With r2SCAN, we obtain for Ir2HfSi (iridium hafnium silicide) in No. 63 a r2SCAN electron-phonon resistivity at 300 K in the lowest-resistivity direction of 33.06 μΩ·cm.

Calculations on ZrP2O6F2 in No. 164 (scheme: MBD-FI, parts: layers) with HSE06 without dispersion (on r2SCAN+D3's structures) yield a HSE06 exfoliation energy without dispersion correction of -4.1 meV/Å^2.

Calculations on MgGa2GeN4 in No. 121 with r2SCAN yield a bulk modulus B0 of 181 GPa.

With r2SCAN, we obtain for Ir4Cu in R-3m a r2SCAN electron-phonon resistivity at 300 K in the lowest-resistivity direction of 7.22 μΩ·cm, a ρ_max/ρ_min over crystal directions in r2SCAN of 1.28, a Ziman resistivity ρe-ph at T = 77 K (r²SCAN) of 1.17 μΩ·cm, a temperature coefficient of the phonon-limited resistivity at 300 K in r2SCAN of 0.361 % per K, an electron transport lifetime τtr at 300 K (Drude model, r2SCAN) of 10.3 fs and a r2SCAN plasma frequency of 7.79 eV.

Calculations on HgCdTe2 (mercury cadmium telluride) in No. 160 with HSEsol yield an ion-clamped dielectric constant of 9.62, a minimum optical phonon frequency at q = 0 of 26 cm-1 and a maximum phonon frequency ω_max at Γ (with NAC) of 160 cm-1.

With r2SCAN, we obtain for ErFe2B2 (erbium iron boride) in No. 139 a crystallographic density Dx of 8.80 g/cm³, a signed distance to the hull of all other phases (positive above) of 46 meV atom⁻¹ and a total density of states (TDOS) at EF of 0.29 per eV per atom.

Calculations on SrNiAl4 intermetallic in No. 51 with PBEsol yield a line resistivity at 8 nm linewidth and 300 K (square cross-section) of 40.7 μΩ·cm.

Calculations on CdAlAsSe in No. 160 with HSE06+D3 yield a ΔHf of -0.6 eV per atom.

With r2SCAN, we obtain for NaBa2ReO6 in I4/m a crystallographic density Dx of 6.72 g/cm³, a signed distance to the hull of all other phases (positive above) of -99 meV atom⁻¹ and a cohesion energy of 5.52 eV per atom.

Calculations on Zn2Sn2AsP3 in No. 5 with r2SCAN yield an electronic dielectric permittivity εel (r2SCAN meta-GGA) of 11.18.

Calculations on a (112)-oriented surface of δ-Ce11O20 with r2SCAN yield a γ_surf of 0.8 J m⁻².

Calculations on Sc2GeTe4 in R-3m with r2SCAN yield a volume per atom of 30 Å3/atom.

Calculations on Y3AlO (yttrium aluminum oxide) in No. 221 with r2SCAN+U yield a bulk modulus B0 of 89 GPa.

With r2SCAN, we obtain for Cr4GaAlC2 (chromium gallium aluminum carbide) in No. 187 a ΔHf of -0.1 eV per atom.

Calculations on manganese(II) aluminate (MnAl2O4) in No. 74 with r2SCAN yield a shear modulus of 104 GPa and an elastic modulus of 267 GPa. In the lab, MnAl2O4 (Fd-3m) shows a shear modulus of 88.7 GPa (single crystal, Brillouin scattering).

With Meep, on r2SCAN, we obtain for Ti2InC MAX phase (gap: HSE06, wavelength: 365, period: 50, width: 15, height: 150) a wire-grid PER at 365 nm of 25.8 dB and a wire-grid polarizer transmittance at 365 nm of 80 %.

With r2SCAN, we obtain for SrY8Co4 intermetallic in No. 87 an average interband ε2 from 800 to 2500 nm of 34.0, a volume-normalized absorption cross-section of a small spherical particle in water, averaged over λ = 700–1350 nm of 5.0 μm² per μm³ and a volume-normalized absorption cross-section of a small spherical particle in water, averaged over λ = 400–700 nm of 19.3 μm² per μm³.

With Boltzmann equation in r2SCAN+rVV10, we obtain for defect chalcopyrite ZnGa2Te4 in I-4 (temperature: 600) a BTE-calculated mean phonon thermal conductivity κph at 600 K using the r²SCAN functional of 2.64 W m-1 K-1, a lattice thermal conductivity along the least conductive direction at 600 K (BTE, r2SCAN) of 2.55 W m-1 K-1, a ratio of maximum to minimum directional lattice thermal conductivity at 600 K from the Boltzmann transport equation with the r2SCAN functional of 1.10 and an average frequency-normalised phonon linewidth at 600 K (Boltzmann transport, r2SCAN) of 2.22 %.

With r2SCAN, we obtain for Ti3Co4Cu intermetallic in No. 123 a shear modulus of 91 GPa and an elastic modulus of 231 GPa.

Calculations on a (30-31)-oriented surface of YRu3B2 (yttrium ruthenium boride) in No. 191 with PBEsol yield a γ_surf of 2.6 J m⁻².

Calculations on Mn4RuGa5 in P4/m with r2SCAN yield a magnetic moment per atom of 0.0 μ_B/atom.

With r2SCAN+rVV10, from the optical spectrum, we obtain for Nb6Mo3Ru intermetallic in No. 11 a Drude plasma energy ħω_p of 5.60 eV.

With r2SCAN+rVV10, we obtain for CaBi4O9 (calcium bismuth oxide) in No. 13 a volume per atom of 14 Å3/atom.

With r2SCAN, we obtain for Sn2Te5 (tin telluride) in No. 12 a magnetic moment per atom of 0.0 μ_B/atom.